DFT results

We ran r2SCAN+D4 on an AgTa2F12(001) slab (space group P-1, No. 2) and found that its ionization potential (IP) is 9.5 eV. When V4O7 (space group P-1) (transition: Curie) is calculated with HSE06 fit to orders, the Curie-Weiss temperature from HSE06 energy mapping is 34 K. In experiments on it, the Curie-Weiss temperature is -20 K (fit above the metal-insulator transition). We ran r2SCAN+rVV10 on Sc2RuAg (space group Fm-3m, No. 225) and found that its volume is 18 Å³/atom. We ran r2SCAN on Ba2NiSn6 (space group Amm2, No. 38) and found that its magnetization M is 0.0 μB/atom. We ran r2SCAN+U ΔSCF, scaled to measurement on SrAl2SiO3N2 (space group P212121) and found that its estimated lowest 4f→5d absorption energy of Ce³⁺ is 3.97 eV. We ran HSE06 on In3SbO7 (space group Pnma, No. 62) (treated as non-magnetic) and found that its theoretical band gap is 2.6 eV. We ran r2SCAN+rVV10 on Na2Sn(OH)6 (space group R-3, No. 148) and found that its K0 is 37 GPa. When BiSb3Te6 (space group R3m, No. 160) is calculated with the study of doping limits (r2SCAN+rVV10, against HSE06's band edges), the E_CBM − E_pin for n-type doping is 0.21 eV and the p-type doping limit relative to the valence band maximum is -0.20 eV. We ran r2SCAN+rVV10 on Cd4MnTe5 (space group I-4, No. 82) and found that its magnetization M is 0.0 μB/atom. When Ca2Ni3O8 (space group C2/m, No. 12) is calculated with r2SCAN+rVV10, the ρ_calc is 4.49 g/cc, the energy above the lowest-energy combination of other phases is -12 meV/atom and the cohesive energy Ec is 4.97 eV/atom. We ran RPBE on a Ti5Al2C3 MAX phase(0001) slab and found that its H adsorption energy (RPBE) is -1.29 eV, its *OH adsorption energy ΔE from RPBE is -2.41 eV and its energy of adsorption of H minus that of OH using the Hammer–Hansen–Nørskov revised PBE (RPBE) functional is 1.12 eV. When YScAl (space group Cmcm) is calculated with r2SCAN+rVV10, the ρ_calc is 3.73 g/cc, the energy above the lowest-energy combination of other phases is 37 meV/atom, the cohesive energy Ec is 4.42 eV/atom and the DOS at the Fermi level is 0.81 per eV per atom. We ran r2SCAN on a Mg2Rh3Al(110) slab (space group Cmmm, No. 65) and found that its E_surf is 2.0 J m⁻². We ran PBEsol on the (10-10) surface of C40 TiSi2 (space group P6222) and found that its E_surf is 2.1 J m⁻². We ran a search for hops corrected in HSE06 (with a learned potential, which alone relaxed some or all structures) on colquiriite LiCaAlF6 (remark: here with no correction for the supercell's size) and found that its HSE06 migration energy for three-dimensional vacancy-mediated F diffusion is 1.059 eV. We ran r2SCAN on La2O2Te (space group I4/mmm, No. 139) and found that its elongation of the equilibrium crystal shape is 1, its ECS flatness is 1.35, its surface energy weighted by Wulff facet area fractions is 0.72 J m⁻², its ΔEf (5 nm particle) is -3.167 eV/atom, its ECS sphericity is 0.90 and its {001} Wulff area fraction is 7 %. When TiNb3O6 (space group R-3) is calculated with HSE06, the theoretical band gap is 1.4 eV. We ran r2SCAN on Ag16Hg7RhGe8S32 (space group P1, No. 1) and found that its ρ_calc is 5.47 g/cc, its energy above the lowest-energy combination of other phases is 27 meV/atom, its cohesive energy Ec is 3.10 eV/atom and its DOS at the Fermi level is 0.00 per eV per atom. We ran r2SCAN+rVV10 on Ag18Bi5PdSe18 (space group P1) and found that its formation energy per atom is -0.2 eV/atom. When eitelite Na2Mg(CO3)2 is calculated with r2SCAN+rVV10, the K0 is 81 GPa. As measured, Na2Mg(CO3)2 (R-3) has a bulk modulus of 71.1 GPa (single crystal, synchrotron single-crystal XRD in a diamond-anvil cell to 13.7 GPa). We ran r2SCAN on Ca2SF2 (space group P-3m1, No. 164) and found that its magnetization M is 0.0 μB/atom. We ran r2SCAN+rVV10 on BaCa(CO3)2 (space group P21/m, No. 11) and found that its magnetization M is 0.0 μB/atom. When Y2O2Te (space group I4/mmm) is calculated with r2SCAN, the ρ_calc is 5.84 g/cc, the energy above the lowest-energy combination of other phases is -108 meV/atom and the cohesive energy Ec is 6.49 eV/atom. We ran HSE06 on LiGaSi2O6 clinopyroxene (space group C2/c, No. 15) and found that its volume is 10 Å³/atom. Experiment gives it a volume of 10.12 Å³/atom (303 K, diffraction).